DFT results

Compound  Space group  Case  Method  Remark  Result  experimental value
C22H18N4O6S2  P21/c  +0.5% uniaxial strain along [100]  HSE06+D3  -  maximum first-shell O–neighbour separation r_max 1.228 Å  -
Co6Rh  C2/m  +0.5% biaxial strain in the (001) plane  PET-OMat-S (machine-learned potential)  -  mean atomic volume 11.5 A^3/atom  -
HfPd4Zn  F-43m  -  vdW-DF-C09  -  mean atomic volume 16.0 A^3/atom  -
GaIn5NAs5  Cm  at 6 GPa  LDA  -  mean atomic volume 22.7 A^3/atom  -
Li3Ag5  P4/mmm  -  PET-MAD-S 1.6 (machine-learned potential)  -  bulk modulus 39 GPa  -
Nb5Ag3  Cmm2  -  PET-OMat-S (machine-learned potential)  without LO-TO splitting  highest Γ-point phonon frequency 195 cm⁻¹  -
C5H6N2O5  P-1  at 3 GPa  HSE06+D3(BJ)  -  calculated Eg^dir 3.672 eV; orientationally averaged effective hole mass (harmonic average) 1.829 mₑ  -
Al6TiNi3Pt2  Amm2  +2.25% uniaxial strain along [100], other dimensions held  PBEsol  -  E(ε) − E(0) 4.774 meV per atom; applied uniaxial stress (σ > 0 for tension) 4.912 GPa  -
C7H10O5  P1  at 1 GPa  revPBE0  -  calculated Eg^dir 7.473 eV  -
BeNa2GeSb2  P3m1  -  r²SCAN  -  calculated Eg^dir 1.214 eV  -
TiCoCu2Se4  I-42m  -  r²SCAN  -  magnetization M 0.38 μ_B/atom  -
PtHfS4  P2/m  -  vdW-DF-C09  -  calculated E_gap 0.70 eV  -
C8H16N2O8S2  P-1  -  r2SCAN+D3(BJ)  -  mean atomic volume 8.9 A^3/atom  volume = 9.32 Å³/atom (295 K, diffraction)
RuNbN  P4/nmm  -  BEEF-vdW  -  density of electronic states g(E) within roughly 0.2 eV on either side of the Fermi level 0.731 states/eV per atom; VRH shear modulus G 144.0 GPa; Young's modulus (Voigt–Reuss–Hill average) 366.8 GPa; elastic stiffness coefficient c11 474.8 GPa; elastic stiffness coefficient c12 230.5 GPa; elastic stiffness coefficient c13 164.5 GPa  -
AlB4N3P2  Fmm2  -  r2SCAN+rVV10  -  CBM effective mass 0.44 mₑ  -
RbMnCl3  Pm-3m  -  PBEsol  -  bulk modulus 38 GPa  -